DFT results

rVV10 run on intermetallic Li2AgSn (F-43m) finished: DOS within ~0.4 eV of E_F = 0.259 states/eV per atom
HSE06@PBE run on HfSiC2 (P3m1), (11-20) facet, 6.7 Å thick finished: computed energy band gap = 1.9 eV
SevenNet-0 (machine-learned potential) run on ordered InP0.8As0.2 (R3m) finished: polycrystalline shear modulus in the Voigt-Reuss-Hill approximation = 27.90 GPa, Young's modulus E in the Hill approximation = 71.76 GPa, C11 = 97.87 GPa, C12 = 38.13 GPa, C13 = 34.70 GPa, C33 = 92.98 GPa
PBE run on intermetallic LiMg3Ag4 (Im-3m), neutral silver-on-magnesium antisite defect, 32 atoms per supercell, pure elements as reference (remark: doubtful) finished: defect formation enthalpy ΔH_f = 0.4 eV
LDA run on cobalt nickel silicide Co2NiSi6 (I4/mmm) finished: DOS within ~0.2 eV of E_F = 0.236 states/eV per atom
HSE06@PBE run on ordered Mg0.5Zn0.5O (R-3m), (10-10) facet, 5.3 Å thick finished: computed min. direct gap = 2.666 eV [experiment: Mg0.5Zn0.5O (alloy, P63mc): band gap = 4.5 eV (film)]
HSEsol run on MoSTe (R3m), 2D form, 1-layer slab (remark: doubtful) finished: electron affinity (EA) = 3.2 eV
LDA run on α-SnO (P4/nmm) finished: volume = 17 A^3/atom [experiment: volume = 17.46 Å³/atom (diffraction)]